crystal  space group  system  measured  theory  calculated Eg [eV]
tetragonal ZnMg2O3  I4/mmm  -  -  HSE06  4.3
monoclinic ordered Sn0.1Ge0.9  Cm  -  Sn0.1Ge0.9 (alloy, Fd-3m): smallest direct gap = 0.53 eV (film, 59 nm, 82 K, photovoltage spectroscopy)  PBEsol  0.0
trigonal ordered AlSe0.75S0.25  P3m1  same cell size and shape as Ga4Se3S  -  HSE06  1.7
orthorhombic STO  Amm2  -  SrTiO3 (Pm-3m): band gap = 3.2 eV (bulk)  rSCAN  2.5
trigonal BiMn2Cl  P3m1  at 6 GPa  -  r²SCANh  0.0
NaLiTaNbSe6  R3  -  -  PBE  0.6
rhombohedral perovskite potassium niobium oxide  -  at 6 GPa  -  HSE06@PBE  3.8
monoclinic Cr3WO12  Pm  -  -  rVV10  1.1
orthorhombic NbTa2TiC4  Cmmm  -  -  r2SCAN  0.0
orthorhombic AlGa2As3  Imm2  -0.8% (001) biaxial strain  -  PBEsol  0.9
cubic PtCu3  Fm-3m  -  PtCu3 (disordered fcc (A1), Fm-3m): band gap = 0 eV (metallic, no gap)  WC  0.0
orthorhombic tantala  Cmmm  at 5 GPa  Ta2O5 (phase not stated): band gap = 4.0 eV (n-type)  HSE06@PBE  4.0